Computed values

rhombohedral In1 O6 Sc2 Y1 in R3 | PBEsol | incompressibility: 168 GPa
BiScSTe2 in R3m | PBE+D3(BJ) | density of states within about 0.4 eV of the Fermi energy: 0.287 states/eV per atom
SnSi5C6 in P3m1, neutral Si vacancy (site 1 of 5), 48-atom cell, from the pure elements | PBEsol | defect formation energy: 6.95 eV
trigonal Pt3 Se4 Te2 in P3m1, nanosheet, 1 layer thick | PBE+D3(BJ) | energy of cleavage: 0.82 J m-2
AgTaO3 in R-3c, (11-20) surface, 5.5 Å film | LDA | ionisation energy: 5.92 eV
C in Fmmm, B substituting for C, 1 in 64 | r2SCAN (remark: doubtful: it includes the strain energy of another functional's geometry) | substitution energy E_sub: 0.90 eV
monoclinic Ga1 Sb1 Se2 Te1 in Pm | PBE+D3(BJ) | average distance between Te and its 3 nearest neighbours: 2.824 Å
tetragonal Ba2 Ca1 O12 Sr1 Ti4 in I4/mmm | LDA | incompressibility: 199 GPa
tetragonal Cu2 F5 Na3 in I4/mmm, (110) face, slab thickness = 9.5 Å | PBEsol | surface formation energy: 0.06 J m-2
tetragonal As3 In4 P1 in P-42m, substitutional S impurity at the As site (site 1 of 2), biaxial ε∥ = +1.6% on (001), 8.33% S | PBE | lattice constant a: 6.231 Å | unit-cell edge length c: 6.004 Å | mean dopant-site bond length (CN = 4): 2.704 Å | change in average atomic volume: 0.212 %
orthorhombic Ge6 Nb1 Ta2 in C222, (001) face, slab thickness = 6.8 Å | r2SCAN (remark: doubtful: it includes the strain energy of another functional's geometry) | surface formation energy: 1.97 J m-2
tetragonal As2 Ba1 Cr2 in I4/mmm, (101) face, slab thickness = 3.8 Å | PBE (remark: not the ground state) | total magnetic moment per atom: 1.60 μB per atom
rhombohedral Br1 Cl1 Cs2 in R-3m, (11-20) face, slab thickness = 10.0 Å | PBEsol | electron affinity: 1.34 eV
GaSc2AlO6 in R3 | PBEsol | effective mass of electrons: 0.70 m_0
trigonal As2 Ca3 Hg3 P1 in P3, substitutional Si impurity at the As site (next to 6 Ca and 3 Hg), 1/6 substitution | PBE | substitution energy E_sub: 0.85 eV
C40 MoSi₂, (0001) face, slab thickness = 6.6 Å | PBE | vacuum work function: 4.18 eV; vs experiment: MoSi2 (I4/mmm): work function = 4.73 eV
cubic Li2 O1 in Fm-3m, (111) face, slab thickness = 13.2 Å | PBEsol | electron affinity: 0.90 eV
monoclinic O5 P1 Ta1 in C2/m | PBEsol | avg. NN distance (Ta): 1.718 Å
cubic C4 Nb1 Ta3 in Pm-3m | PBE | incompressibility: 319 GPa
hexagonal As1 B1 in P6₃/mmc | optB88-vdW (remark: doubtful: it includes the strain energy of another functional's geometry) | formation energy per atom: 0.38 eV atom⁻¹
tetragonal Hf1 O6 Sr2 Zr1 in I4/m, (100) face, slab thickness = 8.6 Å | HSE06@PBE | electron affinity: 1.85 eV
tetragonal Al1 Ga1 N3 Sc1 in I4mm, (110) face, slab thickness = 8.6 Å | HSE03 | electron affinity: 2.16 eV
cubic Mg1 Ni1 in Pm-3m, (110) face, slab thickness = 10.6 Å | PBE | density of states within about 0.2 eV of the Fermi energy: 0.514 states/eV per atom
alpha-cristobalite SiO₂ | PBEsol | atomic volume: 14.8 Å³ per atom; vs experiment: volume = 14.27 Å³/atom (diffraction)
khatyrkite (Al₂Cu), neutral vacant Al site, 24-atom simulation cell | LDA | density of states within about 0.4 eV of the Fermi energy: 0.376 states/eV per atom
rhombohedral Al1 In1 O3 in R3c | HSE06@PBE | calculated direct band gap: 3.863 eV
orthorhombic As2 Ga3 P1 in Imm2, (100) face, slab thickness = 5.9 Å | HSE03 | ionisation energy: 5.42 eV
orthorhombic Sc2 Se3 in Pnma, (010) face, slab thickness = 7.6 Å | PW91 | calculated direct band gap: 1.558 eV; vs experiment: bulk Sc2 Se3 (Fddd): band gap = 2.13 eV
MnP-type CoP, (100) face, slab thickness = 10.0 Å | r2SCAN | average nearest-neighbour interatomic distance: 2.172 Å | z_max − z_min of the slab's atomic positions: 9.320 Å | shortest nearest-neighbor distance: 2.132 Å
tetragonal C1 Ge2 Si5 in I-4, substitutional As impurity at the Si site (next to 4 Si), 1/20 substitution | WC (remark: doubtful: it includes the strain energy of another functional's geometry) | substitution energy E_sub: 0.11 eV
trigonal N1 Nb1 Ta1 in P3m1, (11-20) face, slab thickness = 7.7 Å | AM05 | vacuum work function: 3.05 eV
tetragonal Cu1 Se2 Tl1 in I-42d, (110) face, slab thickness = 8.3 Å | CHGNet 0.3.0 (machine-learned potential) | surface formation energy: 0.14 J m-2